At the SevenNet-0 (machine-learned potential) level, CsCl-type MnHg (Pm-3m) shows a volume of 19 Å^3/atom. In experiments on it, the volume is 18.38 Å³/atom (diffraction).